Simulation summary

r2SCAN gives Mg2Ti2KrF14 (P-1) an energy of formation of -3.2 eV per atom.

HSE06 gives Sb2Te2Se (No. 164) a calculated band gap of 0.4 eV. In experiments on Sb2Te2Se (alloy, R-3m), the band gap is 0.24 eV (300 K, infrared transmission).

Meep, on r2SCAN with the gap of HSE06 gives Pt2ZrHfGe2 (No. 115) a wire-grid extinction ratio at 365 nm of 48.9 dB and a wire-grid transmittance at 365 nm of 58 %.

r2SCAN predicts that Zn2Rb2Sb2I (No. 139) has a volume of 33 Å³ per atom.

r2SCAN predicts that Al6N5 (P3m1) has a volume of 11 Å³ per atom.

Boltzmann equation in r2SCAN gives Zr3Sr4O10 (No. 61) a share of the lattice thermal conductivity that is tunnelling between modes at 300 K by the Boltzmann equation in r2SCAN of 35.42 %, a mean width of the phonons, as a share of their frequency, at 300 K by the Boltzmann equation in r2SCAN of 3.82 % and a mean lattice thermal conductivity in r2SCAN at 300 K of 2.2 W/(m K).

Boltzmann equation in PET-MAD, on a structure that the potential relaxed and DFT didn't gives AlGaTeO6 (No. 65) (temperature: 300) a share of the lattice thermal conductivity that is tunnelling between modes at 300 K by the Boltzmann equation in a learned potential of 1.70 %, a share of the heat-carrying phonons' scattering that is by four-phonon collisions at 300 K by the Boltzmann equation in a learned potential of 2.7 %, a free path beyond which half of the heat is carried at 300 K by the Boltzmann equation in a learned potential of 66.2 nm, a lattice thermal conductivity along a at 300 K by the Boltzmann equation in a learned potential of 22.87 W/(m K), a lattice thermal conductivity along b at 300 K by the Boltzmann equation in a learned potential of 21.24 W/(m K) and a lattice thermal conductivity along c at 300 K by the Boltzmann equation in a learned potential of 26.00 W/(m K).

r2SCAN+U gives manganese(II) niobate (No. 136) (gap: HSE06, wavelength: 193, thickness: 500) a calculated Kane energy of the transition across the least direct gap of 0.01 eV.

r2SCAN predicts that Co3ZnS4 (No. 121) has a net moment of 0.0 μB per atom.

r2SCAN predicts that the (010) surface of Be2Mn2Al3Rh5Se16 (P2/m) has a surface energy of 0.7 J/m².

HSE06 predicts that Th3GeO8 (No. 125) has a calculated band gap of 6.1 eV.

r2SCAN predicts that the PtMgTeO6 (0001) surface (No. 163) (remark: may be polar) has a surface energy of 1.6 J/m².